At the DFT-r2SCAN level, cubic WMo3 (311) in Fm-3m shows a surface energy of 3.48 J/m2.

At the DFT-r2SCAN level, the (001) surface of Zr5Co4Ni in P4/mmm shows a surface energy of 2.10 J/m2.

At the HSE06+D3 level, BeAl2SiN4 in I-4 shows a calculated band gap of 4.69 eV.

According to the study of adsorption in HSE06+D4 (starting from r2SCAN+rVV10's structures), spinel MgSc2Te4 (111) has an adsorption energy of CO by HSE06+D4 of -0.84 eV.

According to DFT-r2SCAN, tetragonal Co11PdGa24 in I4/mmm has a volume of 14.9 Å³/atom.

According to r2SCAN+rVV10, tetragonal CaSmAlO4 in I4mm has an electron effective mass of 0.56 m_e.

According to HSEsol, tetragonal Sc2SiSe in I41/amd has a volume of 19.9 Å³/atom.

At the DFT-r2SCAN level, monoclinic Ba2In2O5 (barium indium oxide) in P21/c shows a bulk modulus of 57 GPa.

According to B3LYP, monoclinic CdZn15O16 in Cm has a magnetic moment of 0.00 μB/atom.

At the r2SCAN+rVV10 level, a F interstitial in rhombohedral HgCdTe2 in R3m shows a binding energy of one added F atom of 2.29 eV, a volume that one added F atom takes up of -4.7 Å³ and a change of the cell's net moment with one F atom added of 0.00 μB.

According to DFT-HSE06, tetragonal Ba4In2O in I41/amd has a calculated band gap of 0.00 eV.

At the DFT-r2SCAN level, rhombohedral Y2Zn17 in R-3m shows a volume of 15.4 Å³/atom. Experiment gives it a volume of 16.07 Å³/atom (diffraction).

At the RPBE level, perovskite potassium trifluoronickelate (310) (remark: relaxed again to a volume 11% larger than its try's) shows an adsorption energy of N by RPBE of 3.73 eV.

At the r2SCAN+rVV10 level, alpha-zirconium in P63/mmc shows a density of 6.51 g/cm³, an energy above competing phases of 15 meV/atom, a cohesive energy of 5.97 eV/atom and a states at Fermi level of 0.76 per eV per atom. As measured, Zr (P63/mmc) has a density of 6.5 g/cm³ (α, hcp, 298 K) and a cohesive energy of 6.31 eV per atom (heat of atomization).

According to DFT-r2SCAN, orthorhombic ZrNb2C3 in Immm has a surface energy of the lowest termination of the easiest face at the C-rich limit of 1.59 J/m² and a work function of the lowest termination of the easiest face at the C-rich limit of 3.40 eV.

According to derived from HSE06, and from the study of self-trapping (r2SCAN, with the carrier's self-interaction removed), with any spin-orbit correction, monoclinic Al2Sn2O7 in C2/c has a calculated band gap, with any spin-orbit shift, less the depth of the self-trapped hole's level of 1.93 eV.